Computed values

Sc5Ta4S (I4/mmm) was studied in HSE06, where its computed bandgap energy equals 0.0 eV. CaLaSe2 (P4/mmm) was studied in PBEsol+SOC, where its bulk modulus K equals 65 GPa. In the lab, BaIn2O4 (P21/c) shows a volume of 14.68 Å³/atom (diffraction). Within vdW-DF2, BaIn2O4 (R-3m) is found to have a volume per atom of 19 Å³ per atom. Cu4Sb4Se3STe4 (Pm) (-3% isotropic strain within the (001) plane) was studied in HSE06+D3(BJ), where its computed lowest direct bandgap equals 0.958 eV. Within PET-MAD-S 1.6 (machine-learned potential), Mg4Hf4Cu3AgCd4 (P-43m) (remark: without LO-TO splitting) is found to have a highest Γ-point phonon frequency of 274 cm^-1. SbSeO (I4/mmm) was studied in TM, where its formation energy per atom equals -0.8 eV per atom. In the lab, Y3Ga5O12 (Ia-3d) shows a volume of 11.55 Å³/atom (diffraction). YGG (YGG) was studied in SevenNet-0 (machine-learned potential), where its volume per atom equals 12 Å³ per atom. Within HSE06, gadolinium orthogallate (GdGaO3) (Pm-3m) is found to have an extinction coefficient k at 589 nm of 0.000. Within PET-OMat-S (machine-learned potential), Bi2AsTe (R-3m) is found to have a lowest q = 0 optical phonon frequency ν_opt (minus sign if imaginary) of 45.78 cm^-1. Within PBEsol, Ru2Co11NiZn2 (I4/mmm) (+2% biaxial strain in the (001) plane) is found to have a strain along the (001) plane normal of -2.417 %. Within LDA, ZrMo2O8 (P-3m1) (at 3 GPa) is found to have an electron effective mass of 0.84 m_e. CrMnCu6 (P4/mmm) was studied in PET-OMat-S (machine-learned potential) (remark: not the ground state), where its shear modulus (VRH average) equals 40.81 GPa, its E_VRH equals 109.5 GPa, its c11 equals 140.9 GPa, its c12 equals 106.7 GPa, its c13 equals 100.5 GPa and its c33 equals 142.4 GPa.